Simulation summary

| Crystal | Symmetry | System | Method | Remark | Result | experimental value |
|---|---|---|---|---|---|---|
| GeSi₅C₆ | P3m1 | - | DFT-PBEsol | - | V/N 10.7 Å³ per atom | - |
| tungsten phosphide (WP) | P6̄m2 | - | rSCAN | - | density of states within about 0.2 eV of the Fermi energy 0.368 states/eV per atom; ⟨vF⟩ 6.920 10⁵ m/s | - |
| ordered InP₀.₅As₀.₅ | P4̄m2 | +3% isotropic strain within the (001) plane | revPBE | - | ΔE vs. the undeformed cell 10.38 meV per atom; mean in-plane stress σ∥ (positive = tensile) 2.034 GPa | - |
| SrSc2TiO6 | Imm2 | - | rigid-ion Morse (force field) | - | frequency of the lowest Γ-point optical mode (negative values denote imaginary frequencies) 130.2 1/cm | - |
| AlNi | R-3m | +4.5% biaxial strain in the (0001) plane | DFT-PBEsol | - | V/N 13.0 Å³ per atom | unstrained AlNi (Pm-3m): volume = 11.96 Å³/atom (diffraction) |
| Li2VCrO4 | C2/m | +3% uniaxial strain along [001] | DFT-PBE | - | longest O–neighbour distance in the first coordination sphere 2.215 Å; average Poisson strain -0.553 % | - |
| InAlSe₃ | C2/m | - | MACE-MPA-0 (machine-learned potential) | without LO-TO splitting | ω_max(Γ) 260 1/cm | - |
| ordered Ge₀.₂₅Si₀.₇₅O₂ | C2 | - | LAK | doubtful: it includes the strain energy of another functional's geometry | ΔEf -2.75 eV per atom | - |
| NaSr₂SiI | P4mm | - | PET-MAD-S 1.6 (machine-learned potential) | - | frequency of the lowest Γ-point optical mode (negative values denote imaginary frequencies) 44.20 1/cm | - |
| β1-PdZn | - | -2% strain applied along the [100] axis | MACE-MPA-0 (machine-learned potential) | - | frequency of the lowest Γ-point optical mode (negative values denote imaginary frequencies) 144.2 1/cm | - |
| corundum-type In2O3 | R-3c | -2.4% biaxial strain in the (0001) plane | DFT-PBEsol | - | V/N 12.5 Å³ per atom | unstrained In2O3 (R-3c): volume = 12.61 Å³/atom (diffraction) |
| In4TeSe2S | Fmm2 | -3% biaxial strain in the (001) plane | DFT (r2SCAN) | - | longest In–neighbour distance in the first coordination sphere 3.626 Å; strain perpendicular to the (001) plane 2.738 % | - |
| rock-salt hafnium carbide | Fm3̄m | - | DFT (LDA) | - | density of states within about 0.2 eV of the Fermi energy 0.142 states/eV per atom; VRH shear modulus G 200.6 GPa; E_VRH 482.1 GPa; c11 582.5 GPa; c12 112.7 GPa; c44 180.5 GPa | shear modulus = 193 GPa (B1 NaCl), Young's modulus = 421 GPa (298 K), C11 = 500 GPa (B1 NaCl, 298 K), C12 = 114 GPa (B1 NaCl, 298 K), C44 = 180 GPa |
| Hf₂W | Cmmm | - | DFT (LDA) | - | ΔEf 0.12 eV per atom | - |
| ordered Ga₀.₈Al₀.₂As | Cm | - | GFN1-xTB (tight binding) | - | V/N 23.6 Å³ per atom | - |
| NbRu | P4/mmm | - | PW91 | without LO-TO splitting | ω_max(Γ) 147 1/cm | - |